First-principles data

In experiments on SrC2 (I4/mmm), the formation enthalpy is -18 kcal/mol (298 K). Calculations on tetragonal SrC₂ with BEEF-vdW yield a formation energy per atom of -0.14 eV atom⁻¹.

Calculations on KEuPSe4 (P21/m) with vdW-DF2 yield a formation energy per atom of -1.00 eV atom⁻¹.

Experimentally, WOF4 (C2/m) has a formation enthalpy of -1407 kJ/mol (298 K). Calculations on WOF₄ (P-1) with MS2 yield a formation energy per atom of -2.50 eV atom⁻¹.

Calculations on ZnGdCsTe₃ (Cmcm) with r2SCAN+rVV10 yield a formation energy per atom of -1.30 eV atom⁻¹.

As measured, Ni3TeO6 (R3) has a formation enthalpy of -1265 kJ/mol (powder, 298 K, transpiration vapour pressure). With PBE+U, we obtain for Ni₃TeO₆ (R3) a formation energy per atom of -1.28 eV atom⁻¹.

Measurements on Pd2Si (P-62m) find a formation enthalpy of -240 kJ/mol (298 K). With B3LYP, we obtain for Pd2Si (P-62m) a formation energy per atom of -0.65 eV atom⁻¹.

With BLYP, we obtain for AgTaO3 (R3c) a formation energy per atom of -2.12 eV atom⁻¹.

Calculations on orthorhombic ScLaO₃ (Pnma) with r2SCAN+D4 yield a formation energy per atom of -3.90 eV atom⁻¹.

Calculations on BaY2ZnO5 (Pnma) with RPBE yield a formation energy per atom of -2.69 eV atom⁻¹.

Calculations on AgTe (Pnma) with PBE+D3 yield a formation energy per atom of -0.01 eV atom⁻¹.

When IrY (Pm-3m) is measured, the formation enthalpy is -132 kJ/mol (powder, direct synthesis calorimetry at 1473 K). Calculations on B2 IrY with r2SCANh yield a formation energy per atom of -0.92 eV atom⁻¹.

Calculations on NaInTe₂O₆ (Pbca) with BEEF-vdW yield a formation energy per atom of -1.34 eV atom⁻¹.

Experiment gives CdS (P63mc) a formation enthalpy of -0.839 eV/atom (hexagonal). Calculations on wurtzite CdS (P63mc) with B3LYP yield a formation energy per atom of -0.83 eV atom⁻¹.

Experiment gives Al3Sc (Pm-3m) a formation enthalpy of -174 kJ/mol (L12 ordered cubic, 300 K). With optB86b-vdW, we obtain for L12 Al₃Sc a formation energy per atom of -0.48 eV atom⁻¹.

Measurements on AlI3 (P21/c) find a formation enthalpy of -75 kcal/mol (298 K). Calculations on AlI₃ (P2₁/c) with B3LYP (remark: it relaxed far from the starting structure) yield a formation energy per atom of -0.92 eV atom⁻¹.

With SCAN, we obtain for cubic SiP₂O₇ (Pa-3) a formation energy per atom of -2.50 eV atom⁻¹.

In the lab, La2S3 (Pnma) shows a formation enthalpy of -1184 kJ/mol. Calculations on La₂S₃ (Pnma) with r2SCAN+rVV10 yield a formation energy per atom of -2.54 eV atom⁻¹.

Experimentally, CdTe (F-43m) has a formation enthalpy of -100 kJ/mol (β). Calculations on zinc-blende CdTe (F-43m) with r2SCAN yield a formation energy per atom of -0.57 eV atom⁻¹.

In the lab, ReSi (P213) shows a formation enthalpy of -52.7 kJ/mol (cubic, 298 K, uncertainty 20.9 kJ/mol). Calculations on B20 ReSi with revPBE+D3 yield a formation energy per atom of -0.46 eV atom⁻¹.

Measurements on EuSe (Fm-3m) find a formation enthalpy of -2.033 eV/atom (rock-salt, 298 K). Calculations on rock-salt EuSe (Fm-3m) with LDA yield a formation energy per atom of -2.13 eV atom⁻¹.

With optB86b-vdW, we obtain for C14 Mn₂Sc a formation energy per atom of -0.19 eV atom⁻¹.

Calculations on spinel LiTi2O4 (Fd-3m) with revPBE yield a formation energy per atom of -2.71 eV atom⁻¹.

In experiments on NiZr2 (I4/mcm), the formation enthalpy is -112 kJ/mol (powder, calorimetry). Calculations on CuAl2-type NiZr₂ with PBE0 yield a formation energy per atom of -0.26 eV atom⁻¹.

Calculations on defect chalcopyrite Ga₂HgS₄ (I-4) with BLYP yield a formation energy per atom of -0.51 eV atom⁻¹.

Measurements on Os2Y (P63/mmc) find a formation enthalpy of -74.4 kJ/mol (powder, direct synthesis calorimetry at 1473 K). Calculations on C14 Os₂Y with SCAN yield a formation energy per atom of -0.41 eV atom⁻¹.

Calculations on mixed-valence perovskite AuCsCl₃ with MS2 yield a formation energy per atom of -1.11 eV atom⁻¹.

When FeB (Pnma) is measured, the formation enthalpy is -71.1 kJ/mol (orthorhombic, 298.15 K). Calculations on β-FeB with vdW-DF2 yield a formation energy per atom of -0.17 eV atom⁻¹.

In the lab, IrLu (Pm-3m) shows a formation enthalpy of -171 kJ/mol (298 K, high temperature calorimetry). With revPBE+D3, we obtain for B2 IrLu a formation energy per atom of -0.89 eV atom⁻¹.

Calculations on rhombohedral PbCs₄Br₆ with r2SCAN+rVV10, corrected for spin-orbit coupling yield a formation energy per atom of -1.78 eV atom⁻¹.

In the lab, K2S (Fm-3m) shows a formation enthalpy of -92 kcal/mol. Calculations on antifluorite K₂S with vdW-DF2 yield a formation energy per atom of -1.30 eV atom⁻¹.

Calculations on ScGdS₃ (Pnma) with rVV10 yield a formation energy per atom of -2.11 eV atom⁻¹.

In the lab, Fe3P (I-4) shows a formation enthalpy of -39 kcal/mol (298 K). With revTPSS, we obtain for Fe₃P (I-4) a formation energy per atom of -0.38 eV atom⁻¹.